Calculated properties

crystal	symmetry	case	lab value	theory	volume [Å³ per atom]
In₃NiSn	No. 8	-	-	PET-OMat-S (machine-learned potential)	23.7
barium magnesium fluoride (BaMgF₄)	No. 123	-	BaMgF4 (Cmc21): volume 14.44 Å³/atom (100 K, diffraction)	PBE	15.0
Sn3GeTe4	R3m	-1.2% uniaxial strain along [11-20]	-	PBEsol	30.2
B1 cesium chloride	-	-1% biaxial strain in the (001) plane	unstrained CsCl (Fm-3m): volume 43.24 Å³/atom (diffraction)	PBEsol+SOC	40.1
Al₃P₂As	No. 156	-	-	PBEsol	21.2
Sn3SSeTe	I4mm	-	-	PBEsol	27.3
Cd₄S₂SeTe	No. 156	-	-	PET-OMat-S (machine-learned potential)	29.5
Cd₂HgF₆	No. 15	-	-	SevenNet-0+D3(BJ) (machine-learned potential)	13.8